DFT results

1. TaZrCN (P3m1), -2.4% [1$\bar{1}$00] uniaxial strain: WC DOS within ~0.2 eV of E$_F$ 0.691 states/eV per atom, average Fermi velocity 3.064 10⁵ m/s
2. silver gallium sulfide (P$\bar{4}$m2): WC (remark: doubtful: it includes the strain energy of another functional's geometry) total-energy difference E − E_Pmn21 -67.03 meV/atom
3. CsCl-type ScRu, pressure: 8 GPa: PBEsol unit-cell parameter a 3.121 Å, crystallographic density D$_x$ 7.978 g/cm3, mean nearest-neighbour (NN) spacing 2.703 Å, d$_{min}$(Ru–first shell) 2.703 Å, distance from ruthenium to the furthest atom in its first coordination sphere 2.703 Å, ΔV/V -4.529 % [experimental value: ScRu (B2, Pm-3m) at ambient pressure: density 7.4 g/cm³; ScRu (CsCl type, Pm-3m) at ambient pressure: a = 3.203 Å]
4. matlockite-type lanthanum oxychloride, -3% (001) biaxial strain: PBE static dielectric constant ε$_0$ 15.0 [experimental value: LaOCl (P4/nmm): static permittivity 10.8 (nanostructure, along c)]